Simulation summary

Pt₅Ni in P4/mmm, #123, ferromagnetic (100) planes stacked antiferromagnetically by r²SCAN (remark: doubtful) -> magnetic moment per atom 0.00 μB/atom
MgTe in P4₂/mnm, #136, -1% axial strain in the [100] direction by RS-DDH -> calculated bandgap energy 3.58 eV [experimental value: unstrained MgTe (zincblende, F-43m): band gap 3.4 eV (direct, low temperature)]
LuLiO₂ in P6₃/mmc, #194 by MACE-MPA-0 (machine-learned potential) -> bulk modulus 104 GPa
BaSrTl₄Se₄ in P2/m, #10 by rVV10 (remark: without LO-TO splitting) -> highest optical phonon frequency at Γ 142 1/cm
Zr₄TiS₅ in C2/m, #12 by LDA+U -> density of electronic states g(E) within roughly 0.2 eV on either side of the Fermi level 0.515 states/eV per atom
ZnGeO₃ in Cmcm, #63 by HSE -> average volume per atom 9.3 Å³/atom
Pt₅NiGe₃ in Amm2, #38 by GGA-PBEsol -> average volume per atom 14.6 Å³/atom
SnV₂S₅Te in P3m1, #156, biaxially strained by +1.5% in the (0001) plane, cell otherwise fixed by DFT-LDA -> density of electronic states g(E) within roughly 0.2 eV on either side of the Fermi level 0.626 states/eV per atom, spin polarization near the Fermi level -37.84 %, largest local spin magnetic moment μ_spin 0.524 μB
TiFeB₂ in P2₁/c, #14 by GGA-PBEsol -> density of electronic states g(E) within roughly 0.4 eV on either side of the Fermi level 0.656 states/eV per atom, spin polarization near the Fermi level -22.44 %, largest local spin magnetic moment μ_spin 1.216 μB
C₂₂H₂₄S₂ in P-1, #2 by mBEEF (remark: doubtful: the result may owe much to the strain of another method's geometry) -> harmonic average of the effective mass of holes over crystal directions 4.381 mₑ
MgHg5S2Te4 in P3m1 by PET-OMat-S (machine-learned potential) (remark: without LO-TO splitting) -> highest optical phonon frequency at Γ 260 1/cm
alpha-AgGaO₂ in R-3m, #166, +1.6% axial strain in the [0001] direction by HSE -> lattice parameter along the a axis 2.993 angstrom, length of lattice vector c 18.87 angstrom, density ρ 7.135 g/cm^3, average nearest-neighbor distance ⟨d_NN⟩ 2.036 angstrom, shortest Ag–neighbor distance in the first coordination shell 2.126 angstrom, longest Ag bond length in the first coordination shell 2.126 angstrom [experimental value: unstrained AgGaO2 (3-layer polytype, R-3m): a = 2.989, c = 18.523 Å (powder XRD)]
BeK₂F₄ in I-42m, #121 by PET-MAD-S 1.6 (machine-learned potential) (remark: without LO-TO splitting) -> highest optical phonon frequency at Γ 777 1/cm
Ti₄CuAl in P4/mmm, #123, biaxially strained by +1.5% in the (110) plane, cell otherwise fixed by LDA (VWN) -> density of electronic states g(E) within roughly 0.2 eV on either side of the Fermi level 0.946 states/eV per atom
KTaO₂ in R3m, #160 by DFT-LDA -> bulk modulus 172 GPa
Sn₂Ge₅Se₇ in R-3m, #166 by PET-OMAD-S (machine-learned potential) -> lowest Γ-point phonon frequency excluding acoustic modes (imaginary reported as negative) -69.78 1/cm